Benchmark for Y5C2I9 (P21/c)

Volume. Calculations give 33.71 Å³/atom with r2SCAN+rVV10. Experiment gives 33.67 Å³/atom (diffraction).